Simulation summary

Calculations on CuF [F-43m] with PBE yield a lattice constant a of 4.880 Å.
With HSEsol, we obtain for RbInS₂ [C2/c] a lattice constant a of 11.059 Å, a lattice constant b of 11.058 Å, a lattice constant c of 15.526 Å and a cell angle β of 100.30 degrees. Experimentally, it has a = 11.065, b = 11.064, c = 15.58 Å (single crystal, 153 K, single-crystal X-ray diffraction, on the paper's own axes).
With MS2, we obtain for Cs₂SnP₂Se₆ [P2₁/c] a lattice constant a of 10.387 Å, a lattice constant b of 13.258 Å, a lattice constant c of 11.091 Å and a cell angle β of 94.77 degrees.
With PBE+D3, we obtain for delafossite copper aluminum dioxide [R3̄m] a lattice constant a of 2.851 Å and a lattice constant c of 17.020 Å. Experimentally, it has a = 2.86, c = 16.95 Å (delafossite).
Calculations on ZrSeS [P3m1] with revTPSS yield a lattice constant a of 3.713 Å and a lattice constant c of 6.374 Å.
Calculations on stannic fluoride (SnF₄) [I4/mmm] with rev-vdW-DF2 yield a lattice constant a of 4.122 Å and a lattice constant c of 7.963 Å. As measured, it has a = 4.044 Å (powder, Guinier-de Wolff X-ray diffraction).
With PBEsol, we obtain for thenardite (disodium sulfate) a lattice constant a of 5.879 Å, a lattice constant b of 9.804 Å and a lattice constant c of 12.322 Å. As measured, it has a = 5.868, b = 9.829, c = 12.302 Å (diffraction, on the paper's own axes).
With r²SCAN+D4, we obtain for FeGe2 [I4/mcm] a lattice constant a of 5.888 Å and a lattice constant c of 4.897 Å. In experiments on it, a = 5.899, c = 4.941 Å (diffraction).